First-principles data

Rb3Y18Sn4Se17 (C2/m) / DFT-r2SCAN / surface energy of the most stable facet and termination: 0.38 J/m² / Φ (lowest-energy face, lowest-energy termination): 0.81 eV
Ni6Cu3InGa2 (P-3m1) / DFT-r2SCAN / V/N: 11.9 Å³/atom
YBiO3 (Pnma) / DFT-r2SCAN / calculated smallest valence-to-conduction band separation at the same k-point: 3.34 eV [expt.: YBiO3 (defective fluorite-type cubic, Fm-3m): smallest direct gap = 3.6 eV (film, spectroscopic ellipsometry and optical transmission)]
Hf5TiC6 (C2/m), (131) face / DFT-r2SCAN (remark: on (131), N next to Hf, H to C and Hf) / dissociation barrier of adsorbed NH3 (r2SCAN): 0.90 eV / ETS for NH3 dissociation in r2SCAN: -0.04 eV
Li4CuGa2SbS8 (P-42m) / r²SCAN+rVV10 / net spin moment: 0.00 μB/atom
KPa3O8 (R-3m) / r²SCAN+rVV10 / bulk modulus: 117 GPa
NaSc2B3 (P-3m1) / r²SCAN+rVV10 / V/N: 14.4 Å³/atom
CaYNi4 (F-43m) / DFT-r2SCAN / shear modulus of elasticity: 44 GPa / Young's modulus: 117 GPa
Pb2HfS4 (Pbam), (110) face / r²SCAN+rVV10 / surface formation energy: 0.43 J/m²
Ti4F15 (P21) / r²SCAN+U+rVV10 / bulk modulus: 17 GPa
Li2BaGeTe4 (I-42m) / r²SCAN+rVV10 / V/N: 31.7 Å³/atom
NdAlO3 (I4/mcm) / DFT-r2SCAN / formation enthalpy: -3.57 eV per atom [expt.: NdAlO3 (perovskite, R-3c): formation enthalpy = -1794.1 kJ/mol (298 K)]
Ba3H5I (Cmcm), potassium atom occupying a barium lattice site / r²SCAN, against HSE06's band edges / position of the defect's donor level below E_CBM: 1.75 eV / ionisation energy of the defect's deepest level with respect to the closer band edge: 1.72 eV / dopant acceptor level above the VBM: 1.72 eV
Cs2Ni(CN)4 (I4/mcm), (001) face, ISPIN = 1 / DFT-r2SCAN / ionisation energy: 5.00 eV
Hg4P2Se3 (P2221) / the study of doping limits (r²SCAN, against HSE06's band edges) / Fermi-level limit for hole doping, measured upward from the top of the valence band: 0.39 eV
Ba3Sr2BiCuTi5O18 (P3m1) / DFT-r2SCAN / largest local moment: 1.02 μ_B / μ_0M_s: 0.00 T / energy gain of the FM state over the most stable alternative spin configuration: -5.4 meV per magnetic atom
LaTaOF6 (P21) / DFT-r2SCAN / V/N: 16.6 Å³/atom
Bi4Rh6O19 (P1) / DFT-r2SCAN / shear modulus of elasticity: 44 GPa / Young's modulus: 98 GPa
TiO(SO4)·H2O (P-1) / DFT-r2SCAN / net spin moment: 0.00 μB/atom
MgBeTe2 (I-42d) / DFT-HSE06 / valence band complexity factor Nv*K* from HSE06: 1.1 / hole mass mh along the lowest-mass direction with the HSE06 hybrid functional: 0.57 mₑ / largest eigenvalue of the HSE06 hole effective mass tensor: 0.65 mₑ / HSE06 minimum direct VB1–VB2 splitting near the VBM: 0.01 eV / assured HSE06 complexity factor for holes: 1.1 / assured DOS mass md* for holes from HSE06: 0.66 mₑ
La2Ni2Si (Cmcm), (010) face, ISPIN = 1 / DFT-PBEsol / surface formation energy: 0.52 J/m²
Pr3Ag3Sb4 (I-43d) / r²SCAN+rVV10 / shear modulus of elasticity: 41 GPa / Young's modulus: 103 GPa
Ba3NdInO6 (R-3c) / DFT-HSE06 / V/N: 18.4 Å³/atom
Mn4Fe3CuAs4 (Pm) / DFT-r2SCAN / largest local moment: 3.93 μ_B / μ_0M_s: 0.20 T / absolute value of the spin polarization at EF: 5 %